{"compound": "tetragonal Ge1 Ni2 Si2", "space_group": "I4/mmm, No. 139", "method": "DFT-r2SCAN", "density of states N(E) averaged over approximately E_F ± 0.2 eV [states/eV per atom]": 0.441}
{"compound": "Se4 Sn1 Ta1", "system": "2D sheet, isotropic in-plane strain of +4.8%", "method": "revPBE", "WF [eV]": 5.15}
{"compound": "tetragonal ordered LiAl0.5In0.5Te2", "space_group": "I-4, No. 82", "method": "PET-OMat-S (machine-learned potential)", "E_f [eV/atom]": -0.69}
{"compound": "orthorhombic Ag8 Se6 Sn1", "space_group": "Pmn21, No. 31", "method": "DFT-PBE", "maximum first-shell bond length around selenium [Å]": 2.926}
{"compound": "spinel FeCr2S4", "space_group": "Fd-3m", "system": "at 10 GPa", "method": "LAK", "density of states N(E) averaged over approximately E_F ± 0.4 eV [states/eV per atom]": 0.374, "spin polarisation of the electronic states near the Fermi level [%]": 99.70, "maximum atom-resolved spin moment [μB]": 3.383, "measured": "FeCr2S4 (Fd-3m): ordered moment = 3.69 μB (for Fe, at 4 K, by neutron diffraction, on a powder)"}
{"compound": "cubic Ge1 Pd3", "space_group": "Pm-3m, No. 221", "method": "DFT-PBE", "volume [Å³ per atom]": 15.2}
{"compound": "trigonal Ge2 Si1", "space_group": "P3m1, No. 156", "method": "GW (G0W0 from LDA)", "calculated lowest direct band-gap energy E_dir [eV]": 0.892}
{"compound": "cubic SrSnO3", "space_group": "Pm-3m", "system": "at 8 GPa", "method": "DFT-r2SCAN", "remark": "doubtful", "directional harmonic mean hole mass ⟨1/m_h*⟩⁻¹ [m0]": 0.991}
{"compound": "HfO2", "space_group": "P42/nmc", "method": "HSEsol", "calculated bandgap energy [eV]": 6.21, "measured": "HfO2 (P21/c): band gap = 5.9 eV"}
{"compound": "cubic CaRuO3", "space_group": "Pm-3m", "method": "MACE-MPA-0 (machine-learned potential)", "E_f [eV/atom]": -1.80}
{"compound": "HfTaC2", "space_group": "Cm", "system": "-3% biaxial strain in the (001) plane", "method": "DFT-r2SCAN", "density of states N(E) averaged over approximately E_F ± 0.4 eV [states/eV per atom]": 0.233, "average in-plane normal stress (+ tensile, − compressive) [GPa]": -23.26}
{"compound": "Sc5InN6", "space_group": "P-3m1", "method": "DFT-PBE", "calculated bandgap energy [eV]": 0.32}
{"compound": "Li2PdH4", "space_group": "I4/mmm", "system": "-1.5% biaxial strain in the (001) plane", "method": "DFT-PBE", "volume [Å³ per atom]": 9.2}
{"compound": "wurtzite aluminum nitride", "space_group": "P63mc, No. 186", "method": "PET-OMat-S (machine-learned potential)", "volume [Å³ per atom]": 10.6, "measured": "volume = 10.43 Å³/atom (diffraction)"}
{"compound": "ordered GeS0.5Se0.5", "system": "2D sheet, uniaxially strained by +2% along a shortest lattice vector", "method": "DFT-HSE06", "calculated bandgap energy [eV]": 1.49}
{"compound": "rhombohedral silver bismuth sulfide", "space_group": "R-3m, No. 166", "system": "+2.4% [11-20] uniaxial strain", "method": "DFT-PBEsol", "strain energy E_s [meV atom⁻¹]": 2.471, "uniaxial stress (tension positive) [GPa]": 1.565}
{"compound": "Mg2HgZn3S6", "space_group": "P3m1", "method": "DFT-PBEsol", "volume [Å³ per atom]": 21.3}
{"compound": "titanium dioxide(B)", "space_group": "C2/m, No. 12", "method": "PET-OMat-S (machine-learned potential)", "volume [Å³ per atom]": 12.2, "measured": "TiO2 (P42/mnm): volume = 10.38 Å³/atom (diffraction)"}
{"compound": "HfTiO4", "space_group": "R-3m", "system": "at 20 GPa", "method": "DFT-PBEsol", "ΔV/V [%]": -6.294}
{"compound": "Mg2CdZn5O8", "space_group": "Cm", "method": "MACE-MPA-0 (machine-learned potential)", "remark": "without LO-TO splitting", "highest-frequency Γ mode without LO–TO splitting [1/cm]": 536}
{"compound": "monoclinic ordered In0.4Ga0.4Al0.2P", "space_group": "C2, No. 5", "system": "ordered C2 structure", "method": "DFT-PBEsol", "remark": "doubtful: it relaxed to a cell whose proportions differ from the given one's by over 8%", "volume [Å³ per atom]": 22.2}
{"compound": "CoPt2NiSi4", "space_group": "Pm", "system": "+4.5% biaxial strain in the (001) plane, other dimensions held", "method": "DFT (LDA)", "density of states N(E) averaged over approximately E_F ± 0.2 eV [states/eV per atom]": 0.353}
{"compound": "rhombohedral P2 Pb1 Ru1", "space_group": "R3m, No. 160", "system": "at 2 gigapascals", "method": "DFT-PBEsol", "volume [Å³ per atom]": 21.5}
{"compound": "orthorhombic ordered InTe0.5S0.5", "space_group": "Ima2, No. 46", "method": "DFT-PBE", "volume [Å³ per atom]": 30.7}